Computed values

Hf2NbN3 (I4/mmm), -2.4% uniaxial strain along [001]
functional: r²SCAN
lattice constant a: 3.177 Å
lattice constant c: 13.20 Å
density: 12.26 g/cm³
mean distance to the nearest neighbour: 2.175 Å
shortest distance from N to its first shell of neighbours: 2.120 Å
longest distance from N to its first shell of neighbours: 2.258 Å

ThPt2Si2 (#129), -2% equibiaxial strain in (001)
functional: r²SCAN
lattice constant a: 4.191 Å
lattice constant c: 10.03 Å
density: 12.79 g/cm³
mean distance to the nearest neighbour: 2.595 Å
shortest distance from Th to its first shell of neighbours: 3.184 Å
longest distance from Th to its first shell of neighbours: 3.832 Å
experimental value: unstrained ThPt2Si2 (P4/nmm): a = 4.255, c = 9.784 Å (diffraction)